DFT results

Task: estimate the r²SCAN+DMFT at 600 K with a fixed double counting result for HfCoSn (P-62m).
Answer: resistivity's change with a tenth of the assumed scattering rate 84 %

Q: What does r2SCAN give for tetragonal calcium thulium magnesium sulfide CaTm5MgS8(110) (P42/mmc)?
A: The surface energy is 0.7 J/m2.

Q: What does G₀W₀@r²SCAN (with r²SCAN's spin-orbit coupling added) give for GaAlP2 (Pmc21)?
A: The calculated least direct gap by G0W0 with spin-orbit coupling is 2.58 eV and the calculated excess of the least direct gap over the band gap by G0W0 with spin-orbit coupling is 0.20 eV.

Task: estimate the PBEsol result for CsCl-type InPd.
Answer: bulk modulus 137 GPa

Q: What does MPB, on r²SCAN with the gap of HSE06 give for LiLuMo2O8 (I-4)?
A: The shortest wavelength at which a waveguide's dispersion is anomalous is 614 nm.

Task: estimate the Boltzmann equation in r²SCAN result for orthorhombic BeO3Si (Ibam) (temperature: 300).
Answer: mean lattice thermal conductivity at 300 K by the Boltzmann equation in r2SCAN 31.41 W/(m K), lattice thermal conductivity in its worst direction at 300 K by the Boltzmann equation in r2SCAN 25.88 W/(m K), ratio of the best direction's lattice thermal conductivity to the worst's at 300 K by the Boltzmann equation in r2SCAN 1.48, mean width of the phonons, as a share of their frequency, at 300 K by the Boltzmann equation in r2SCAN 0.80 % and share of the lattice thermal conductivity that is tunnelling between modes at 300 K by the Boltzmann equation in r2SCAN 2.00 %

Task: estimate the linear response in r²SCAN result for orthorhombic molybdenum boride Mo6B5 (Amm2) (spin-orbit: if heavy).
Answer: electron-phonon coupling λ in r2SCAN, with any correction for spin-orbit coupling 0.72

Q: What does r²SCAN+rVV10 give for hexagonal dysprosium nickel aluminum germanide Dy3NiAl3Ge2 (P-62m)?
A: The density is 7.54 g/cm³, the energy above competing phases is -30 meV/atom and the states at Fermi level is 0.45 per eV per atom.

Q: What does PBEsol give for Hf6Te3S (P4mm)?
A: The net magnetic moment is 0.0 μB/atom.

Task: estimate the HSE06 result for BePtS2 (P-4m2).
Answer: calculated band gap 2.3 eV

Q: What does r2SCAN give for monoclinic CSY2(11-2) (C2/m)?
A: The work function is 2.7 eV.

Q: What does r2SCAN give for the (211) surface of Ca3Ta2O8 (I41/a)?
A: The ionization energy is 5.9 eV.

Q: What does r²SCAN+D4 give for 1T''-vanadium(IV) telluride?
A: The shear modulus is 17 GPa and the Young's modulus is 42 GPa.

Task: estimate the PBEsol result for orthorhombic VW intermetallic (Cmmm).
Answer: volume 14 Å³/atom

Q: What does perturbation theory (r²SCAN) give for ZrI2 (P63/mmc) (temperature: 600, bands: hse06, carriers: electrons, doping: 19)?
A: The electronic permittivity, as AMSET was given it is 11.2.

Q: What does r2SCAN give for a (321)-oriented surface of cubic Sc3Rh4In intermetallic (Im-3m)?
A: The surface energy is 1.9 J/m2.

Q: What does DD-RSH-CAM with spin-orbit coupling give for monoclinic BCdNaS3 (Cc)?
A: The calculated band gap is 4.5 eV.

Task: estimate the HSE06 result for tetragonal ordered CsSn0.5Ge0.5 (P-42c).
Answer: calculated band gap 1.6 eV

Q: What does r²SCAN, intrinsic part, bands filled at 300 K give for Ta3O2 (P4/mmm)?
A: The spin Hall conductivity in r2SCAN is -125 ħ/e S/cm and the spin Hall conductivity in r2SCAN with the spin along its own flow is 56 ħ/e S/cm.

Task: estimate the r²SCAN+rVV10, for the best-conducting or the mean polarisation result for cubic AlHf4S4Se4 (F-43m) (remark: above a zero of ε1 at 0.38 eV that is too damped to count).
Answer: energy of the lowest plasmon for the best-conducting or the mean polarisation 0.81 eV

Q: What does full matrix elements in PBEsol, on HSE06's bands give for CdI2-type hafnium(IV) sulfide (carriers: electrons)?
A: The electron mobility from full matrix elements is 39 cm²/(V s).

Task: estimate the r2SCAN result for the (10-3) surface of NiPtO3 (P21/c).
Answer: surface energy 1.5 J/m2

Q: What does r2SCAN give for orthorhombic Ba3GeMgN4 (Pnna)?
A: The net magnetic moment is 0.0 μB/atom.

Task: estimate the r2SCAN result for monoclinic Ba2Au2Sn15 intermetallic (C2/m).
Answer: formation energy -0.2 eV/atom

Q: What does r2SCAN give for tetragonal CCa4OPb2Tb2(100) (P4/mmm)?
A: The surface energy is 1.1 J/m2.

Q: What does anisotropic Eliashberg theory in r²SCAN give for orthorhombic scandium zirconium phosphide Sc4ZrP5 (Immm)?
A: The superconducting temperature by anisotropic Eliashberg theory in r2SCAN, with any correction for spin-orbit coupling is 0.0 K.

Q: What does r2SCAN give for monoclinic hafnium titanium nitride Hf2Ti5N9 (C2/m)?
A: The volume is 10 Å³/atom.

Q: What does r²SCAN+U give for rhombohedral iron chromium fluoride FeCrF6 (R-3)?
A: The bulk modulus is 36 GPa.

Q: What does DD-RSH-CAM with spin-orbit coupling give for rhombohedral gallium aluminum oxide GaAlO3 (R3c)?
A: The calculated band gap is 7.5 eV.
Experiment gives GaAlO3 (alloy, R-3c) a band gap of 6.45 eV (film, XPS energy-loss onset).

Task: estimate the HSE06 result for monoclinic BS (boron monosulfide) (C2/m).
Answer: calculated least direct gap 3.41 eV

Q: What does r2SCAN give for hexagonal hafnium sulfide Hf8S (P-62m)?
A: The volume is 21 Å³/atom.

Task: estimate the r²SCAN+rVV10 result for rhombohedral Mg2O6SbTl (R-3).
Answer: formation energy -2.0 eV/atom